Computed values

With DFT (LDA), we obtain for tetragonal BaSrW₂O₈ (I4̄) (biaxial ε∥ = +1.5%, (001) plane) a computed direct band gap of 4.347 eV. In experiments on C (diamond, Fd-3m) at ambient pressure, a = 3.56 Å (298 K) and the density is 3.513 g/cm³ (293 K, gem quality). With DFT-r2SCAN, we obtain for cubic carbon (Fd3̄m) (pressure: 3 GPa) an a-axis lattice constant of 3.555 Å, a density ρ of 3.550 g/cm³, a mean NN distance of 1.540 Å, a shortest bond length from C to its first coordination sphere of 1.540 Å, a first-shell C bond distance (max.) of 1.540 Å and a volumetric change of -0.658 %. With AM05, we obtain for trigonal MgCdZn₂Te₄ (P3m1) (remark: doubtful: it includes the strain energy of another functional's geometry) a heat of formation of -0.49 eV/atom. With DFT-PBEsol, we obtain for hexagonal LuGaO₃ (P6₃/mmc) (+1% (0001) biaxial strain, out-of-plane dimension fixed) a mean NN distance of 1.990 Å, a shortest bond length from O to its first coordination sphere of 1.912 Å and a first-shell O bond distance (max.) of 1.993 Å. With DFT-PBEsol, we obtain for cubic cadmium peroxide (Pa3̄) a lowest zone-centre optic mode frequency (negative when imaginary) of 79.94 1/cm, an ε∞ (isotropic average) of 4.545, a static refractive index n(0) averaged over directions of 2.132 and a Δn (ne − no) of 0.000. With MACE-MPA-0 (machine-learned potential), we obtain for trigonal CrMoN₂ (P3̄m1) (+2% (0001) biaxial strain, out-of-plane dimension fixed) a strain energy per atom of 19.10 meV atom⁻¹ and a mean in-plane stress (negative in compression) of 15.29 GPa. Calculations on tetragonal Cu₂ZnSnO₄ (P4mm) (pressure: 1 GPa) with PBE+D3(BJ) yield a cell volume per atom of 13.2 Å³ per atom. When AlGaO3 (alloy, R-3c) is measured, the band gap is 6.45 eV (film, XPS energy-loss onset). Calculations on rhombohedral AlGaO₃ (R32) with DFT-PBE yield a computed direct band gap of 4.258 eV. With GLLB-SC, we obtain for hexagonal tin carbide (P6₃mc) (biaxial ε∥ = +3%, (0001) plane) a computed direct band gap of 0.731 eV. With DFT-PBEsol, we obtain for monoclinic Cu₄O₂SeS (P2) an a-axis lattice constant of 4.461 Å, a length of lattice vector b of 4.450 Å, a c of 5.710 Å, a density ρ of 5.821 g/cm³, a mean NN distance of 2.038 Å and an angle between the a and c axes of the conventional cell of 91.36 degrees. With HSE06@PBE, we obtain for monoclinic SnGeSiN₄ (Pm) a computed Eg of 3.01 eV. With PBE+D3, we obtain for monoclinic InSe (C2/m) (+2.25% uniaxial strain along [010], other dimensions held) a strain energy per atom of 2.954 meV atom⁻¹ and a uniaxial stress σ (positive in tension) of 1.522 GPa.